Simulation summary

Calculations on ZrTaC2 (P4/mmm, no. 123) with r²SCAN yield an atomic volume of 12.0 Å³/atom.
Calculations on InAlO3 (Imma, no. 74) (biaxially strained by -2% in the (010) plane) with CHGNet 0.3.0+D3(BJ) (machine-learned potential) yield an atomic volume of 9.9 Å³/atom.
Calculations on Hf2Ti2Si3Ge (Pm, no. 6) with GGA-PBEsol yield an atomic volume of 15.9 Å³/atom.
Calculations on RbCl (Pm-3m, no. 221) with GGA-PBE yield an atomic volume of 32.2 Å³/atom. As measured, RbCl (Fm-3m) has a volume of 35.60 Å³/atom (diffraction).
With GFN1-xTB (tight binding), we obtain for InGaAl2P4 (Pm) (-1.5% uniaxial strain along [010]) an atomic volume of 22.6 Å³/atom.
With DFT-LDA, we obtain for TaVN2 (P4/mmm, no. 123) an atomic volume of 9.4 Å³/atom.
With GGA-PBEsol, we obtain for MgTiS3 (P1, no. 1) an atomic volume of 19.3 Å³/atom.
With PBE+D3(BJ), we obtain for CsBiO2 (C2/c) an atomic volume of 24.4 Å³/atom.
Calculations on CuMnSeTe (Cm, no. 8) with GGA-PBEsol yield an atomic volume of 18.7 Å³/atom.
With SevenNet-0 (machine-learned potential), we obtain for SnWO5 (Pm) (-1.2% uniaxial strain along [100]) an atomic volume of 14.1 Å³/atom.
Calculations on Ga2AlP2Sb (I-4m2, no. 119) with PET-MAD-S 1.6 (machine-learned potential) yield an atomic volume of 23.0 Å³/atom.
Calculations on Ti5SiN8 (I-4, no. 82) (uniaxial strain ε = +2% along [100]) with GFN1-xTB (tight binding) yield an atomic volume of 10.6 Å³/atom.
Calculations on MgO (P4_2/mnm, no. 136) with GGA-PBEsol yield an atomic volume of 12.4 Å³/atom. Measurements on MgO (Fm-3m) find a volume of 9.35 Å³/atom (300 K, diffraction).
Calculations on Ge6SSe5 (C2/m, no. 12) with GGA-PBE yield an atomic volume of 22.3 Å³/atom.
Calculations on AgAl3 (R-3m, no. 166) with MACE-MPA-0 (machine-learned potential) yield an atomic volume of 16.7 Å³/atom.
With GFN1-xTB (tight binding), we obtain for Pb3CdTe4 (R-3m, no. 166) an atomic volume of 29.8 Å³/atom.
With GGA-PBE, we obtain for Ba2TiSnO6 (Fm-3m, no. 225) an atomic volume of 14.1 Å³/atom.
With r2SCAN+rVV10, we obtain for alpha-MnS (Fm-3m, no. 225) (at 6 GPa) (remark: not the ground state) an atomic volume of 16.3 Å³/atom. Measurements on MnS (Fm-3m) at ambient pressure find a volume of 17.82 Å³/atom (diffraction).
With r²SCAN, we obtain for RbAgI2 (P-3m1, no. 164) (at 2 GPa) an atomic volume of 34.9 Å³/atom.
With GGA-PBE, we obtain for NbZrSi2O8 (I-4m2, no. 119) an atomic volume of 11.0 Å³/atom.
With non-SCC DFTB (tight binding), we obtain for 2H-SiC (biaxially strained by -1.5% in the (0001) plane) an atomic volume of 10.3 Å³/atom. Experimentally, unstrained SiC (P63mc) has a volume of 10.34 Å³/atom (diffraction).
With SevenNet-0 (machine-learned potential), we obtain for MgSnN2 (R3m) an atomic volume of 14.5 Å³/atom.
Calculations on Zr3O (P6322) (-0.5% uniaxial strain along [11-20]) with MACE-MPA-0 (machine-learned potential) yield an atomic volume of 18.3 Å³/atom. As measured, unstrained Zr3O (R-3c) has a volume of 17.83 Å³/atom (diffraction).
With SCAN, we obtain for YSc3AlN5 (Cm, no. 8) (biaxially strained by +1% in the (010) plane) an atomic volume of 11.7 Å³/atom.
With r²SCAN, we obtain for WIrAl3 (I4mm) an atomic volume of 14.3 Å³/atom.
Calculations on wurtzite InP with GGA-PBEsol yield an atomic volume of 25.3 Å³/atom. In experiments on InP (F-43m), the volume is 25.27 Å³/atom (diffraction).
With r²SCAN, we obtain for NaAgClBr (R3m, no. 160) an atomic volume of 23.5 Å³/atom.
Calculations on tetragonal BaTiO3 (biaxially strained by -3.6% in the (001) plane) with RPBE yield an atomic volume of 14.5 Å³/atom. As measured, unstrained BaTiO3 (P4mm) has a volume of 12.81 Å³/atom (298 K, diffraction).
Calculations on La2NiZnSb4 (P-4m2, no. 115) (at 2 GPa) with GGA-PBEsol yield an atomic volume of 23.4 Å³/atom.
With PBE+U, we obtain for CoZn3V8O16 (P1, no. 1) an atomic volume of 11.2 Å³/atom.
Calculations on Li2PbSi (P6_3/mmc, no. 194) (at 0.5 GPa) with GGA-PBEsol yield an atomic volume of 21.4 Å³/atom.
With SevenNet-0 (machine-learned potential), we obtain for ZrCoAs (P4_2/mmc, no. 131) an atomic volume of 17.3 Å³/atom.